DFT results

Formula  Symmetry  System  Functional  Remark  Result  observed
(11-20)-oriented SnGe4Si surface  #156  4.1 Å film, hydrogen-capped  DFT-PBEsol  -  E_vac − E_VBM 4.93 eV  -
(010)-oriented alpha-PbO2-type GeO2 surface  -  13.5 Å film  WC  -  E_vac − E_VBM 7.62 eV  -
Rh2Co2NiPtAl6  #44  -  DFT-PBEsol  doubtful  unit cell dimension b 5.897 Å; lattice parameter c 12.42 Å  -
MnBiSbTe4  #160  2D form, 2 layers  PBE+D3(BJ)  -  calculated electronic band gap 0.30 eV  -
YSi2NbO8  #82  N at the O position (N_{O}) (site 1 of 2), 1 in 16  DFT-PBEsol  -  lattice constant a 4.747 Å; lattice parameter c 10.63 Å; mean shortest interatomic distance from the doping site 1.745 Å; volumetric strain based on volume per atom 0.842 %  -
FeNiB2  Pmc21  -  DFT-PBEsol  doubtful  DOS near EF (about ±0.2 eV) 0.237 states/eV per atom  -
Rb2PdBiAs  #38  -  DFT-PBE  -  effective mass of electrons 0.20 mₑ  -
wurtzite ZnO  P63mc  -  DFT (LDA)  doubtful: it includes the strain energy of another functional's geometry  ΔHf -1.69 eV per atom  formation enthalpy = -348.28 kJ/mol (298.15 K)
(100)-oriented Ag2CoSn surface  #129  8.2 Å film  DFT-PBE  doubtful: it includes the strain energy of another functional's geometry  surface energy σ 0.95 J m-2  -
Hf4CN  #65  vanadium at the Hf position (next to 1 C and 2 N), 25% V  DFT-PBE  -  DOS near EF (about ±0.4 eV) 0.567 states/eV per atom  -
Ni  -  (110) thin film, about 9 Å thick, with Pd for the outermost Ni  DFT-PBE  -  mean NN distance 2.477 Å; height difference Δz between the highest and lowest atoms 7.787 Å; distance from a substituent to the closest unsubstituted atom of the slab 2.582 Å  -
YScInN3  P3m1  -  DFT-PBE  doubtful  hole effective mass (harmonic mean over directions) 0.547 mₑ  -
Zn3S2Se  R3m  Cl substituting for S (site 2 of 4), 8.33% Cl  DFT-r2SCAN  -  lattice constant a 3.903 Å; lattice parameter c 57.42 Å; average nearest-neighbor distance at the 4-coordinate dopant site 2.563 Å; volumetric strain based on volume per atom 2.267 %  -
BN  #187  2D form, 2 layers  DFT-PBE  doubtful  conduction band minimum below the vacuum level 1.40 eV  BN (cubic, F-43m): electron affinity = -0.3 eV
MoN  #159  C at the N position (C_{N}) (site 2 of 2), 1 in 16  DFT-r2SCAN  -  substitution energy 1.08 eV  -
tetragonal TlInSe2  #140  -  DFT-PBEsol  -  volume per atom 27.2 A^3/atom  volume = 27.90 Å³/atom (diffraction)
MgZnAl4O8  I-4m2  Ge substituting for Al, 1 in 8  DFT-PBEsol  -  lattice constant a 5.781 Å; lattice parameter c 8.181 Å; average nearest-neighbor distance at the 6-coordinate dopant site 2.057 Å; volumetric strain based on volume per atom 2.824 %  -
(11-20)-oriented K2Sn2CTe surface  #156  3.8 Å film  DFT (LDA)  -  calculated electronic band gap 0.00 eV  -
Ti2CN  #123  -  SevenNet-0 (machine-learned potential)  -  volume per atom 9.9 A^3/atom  -
(100)-oriented In3AsSb2 surface  #119  9.2 Å film  LAK  -  conduction band minimum below the vacuum level 3.91 eV  -
CaFeCoP2  #119  -  DFT-PBE  -  lattice constant a 3.789 Å; lattice parameter c 9.974 Å; crystallographic density Dx 5.028 g cm⁻³; mean NN distance 2.373 Å; shortest interatomic distance d_min 2.216 Å  -
(001)-oriented PtPb4 surface  #68  13.3 Å film  DFT-PBEsol  -  calculated electronic band gap 0.00 eV  bulk PtPb4 (P4/nbm): band gap = 0 eV (a metal, no gap)
(11-20)-oriented InAlSb2 surface  #156  4.5 Å film  revPBE  -  E_vac − E_VBM 4.95 eV  -
MgTa2O6  Amm2  -  DFT-PBEsol  -  crystallographic density Dx 5.198 g cm⁻³; mean NN distance 1.874 Å; lattice constant a 5.492 Å; unit cell dimension b 5.513 Å; lattice parameter c 10.18 Å  -